Crystal & Symmetry & System & Method & Remark & Result & measured \\
\hline
trigonal Ca3 O9 Ti1 Zr2 & P3c1 & - & HSE & - & theoretical lowest direct bandgap 5.22 eV & - \\
orthorhombic Cs1 Cu1 O1 & Cmcm & - & an independent-particle absorption spectrum (r²SCAN, shifted to HSE06's gap) & - & absorption onset (α = 1 μm⁻¹) 2.32 eV; electronic contribution to the relative permittivity at the independent-particle level 3.66; zero-frequency birefringence at the independent-particle level 0.304; independent-particle refractive index in the long-wavelength limit 1.91; theoretical optical absorption edge minus bandgap 0.02 eV & - \\
tetragonal aluminum orthotantalate & I41md & temperature: 300, grain: 20 & r²SCAN & - & max. principal κL (300 K, BTE, r2SCAN) 10.98 W m⁻¹ K⁻¹; κ_lat along the lowest-conductivity axis (T = 300 K, BTE, r²SCAN) 10.56 W m⁻¹ K⁻¹; lattice thermal conductivity anisotropy ratio κ_max/κ_min at room temperature (BTE, r2SCAN) 1.04; average lattice thermal conductivity κL at room temperature without isotope scattering (Boltzmann transport equation, r2SCAN) 10.84 W m⁻¹ K⁻¹; mean relative phonon linewidth at room temperature (BTE, r2SCAN) 1.9 %; ratio of coherence conductivity κc to total lattice thermal conductivity κL at room temperature (BTE with the r2SCAN functional) 4 % & - \\
tetragonal Bi1 O4 Pa1 & I41/amd & - & r²SCAN & - & high-frequency dielectric constant ε∞ 6.40; minimum optical phonon frequency at q = 0 74 cm-1; top of the phonon spectrum at Γ with the LO–TO correction applied 633 cm-1 & - \\
RhTeCl & C2/m & - & derived from perturbation theory for the dielectric response (r²SCAN) & - & partial birefringence ng − nm 0.196 & - \\
orthorhombic Ge1 Li1 Pd1 Ru1 & Pnma & - & r²SCAN & - & D_calc 9.19 g/cm^3; E_coh 4.40 eV atom⁻¹; N(EF) 0.335 per eV per atom & - \\
orthorhombic Ga8 Rh3 Yb3 & Immm & - & r²SCAN & the magnetic order is undecided & net spin moment 0.00 μB per atom & - \\
YCuMgS3 & Cmcm & - & HSE & - & theoretical lowest direct bandgap 2.26 eV & - \\
cubic Cs2 S3 Sn2 & I213 & - & r²SCAN+rVV10 & - & highest hole effective mass in any crystal direction 0.48 m0; splitting between the top two valence bands at the VBM 1.43 eV; minimum interband spacing to the next-higher band over near-edge electron states 0.00 eV; minimum splitting between the top two valence bands near the VBM 1.23 eV & - \\
tetragonal cadmium indium selenide & I-42m & - & r²SCAN+rVV10 & - & volume per atom 28.4 Å^3/atom & - \\
orthorhombic P1 V1 Zr1 & Pnma & - & r²SCAN, for the best-conducting or the mean polarisation & above a zero of ε1 at 0.87 eV that is too damped to count & lowest plasmon energy for the electric field along the most conductive direction or averaged over directions 20.14 eV & - \\
hexagonal Nb3 S6 Tl1 & P-62m & - & r²SCAN, from the optical spectrum & - & plasma frequency ωp of the free electrons 2.37 eV & - \\
scheelite-type lutetium orthoarsenate & - & - & r²SCAN & - & net spin moment 0.00 μB per atom & - \\
Cu2Al2Si3P7 & P1 & - & r²SCAN & - & net spin moment 0.00 μB per atom & - \\
hexagonal C3 Co1 N3 Sr3 & P63/m & - & r²SCAN & - & E_form -0.73 eV atom⁻¹ & - \\
rhombohedral P2 Sc1 Zr1 & R-3m & - & phonons alone in PBEsol, at 300 K & - & electronic mean free path ℓ at room temperature 7.3 nm & - \\
YRuGeSb & Immm & - & r²SCAN & - & net spin moment 0.00 μB per atom & - \\
tetragonal Ga4 Li3 & P-4m2 & - & r²SCAN & - & net spin moment 0.00 μB per atom & - \\
BaLaSbSe & F-43m & - & r²SCAN & - & electron effective mass for density of states calculations 0.71 m0; lightest principal electron mass 0.36 m0; m*e along the heaviest axis 0.36 m0; splitting between the lowest and next conduction bands at the conduction band minimum 0.00 eV; hole density-of-states effective mass 1.65 m0; hole effective mass in the lightest direction 0.86 m0 & - \\
tetragonal Ba1 Nb4 O6 & P4/mmm & - & isotropic Eliashberg theory in r²SCAN & - & isotropic Eliashberg Tc (r2SCAN) 0.0 K & - \\
YSbBr6 & P312 & - & HSE06+D3 & - & theoretical band-gap energy 3.63 eV & - \\
trigonal C1 Ho2 N2 O2 & P-3m1 & - & r²SCAN & 4f levels left out & theoretical band-gap energy 4.39 eV & - \\
L21 LaAu2In & - & - & r²SCAN & - & net spin moment 0.00 μB per atom & - \\
ZnS & P63mc & temperature: 300 & Boltzmann equation in PET-MAD, on a structure that the potential relaxed and DFT didn't & - & average phonon thermal conductivity at room temperature from Boltzmann transport with an ML potential 27.19 W m⁻¹ K⁻¹; directionally averaged lattice thermal conductivity κL of the isotopically pure crystal at room temperature from the phonon BTE with an ML potential 30.33 W m⁻¹ K⁻¹; average fractional linewidth Γ/ω at room temperature from the phonon BTE with an ML potential 1.8 %; off-diagonal share of the lattice thermal conductivity at room temperature in an MLIP-based BTE calculation 2 %; fraction of the scattering of heat-carrying phonons arising from four-phonon (4ph) processes at room temperature in a Boltzmann transport calculation with a machine learning interatomic potential (MLIP) 19 %; phonon mean-free-path at a normalised accumulated thermal conductivity of 0.5 at room temperature (Peierls–Boltzmann equation, ML interatomic potential) 278.4 nm & ZnS (F-43m): thermal conductivity 27 W/(m K) (300 K) \\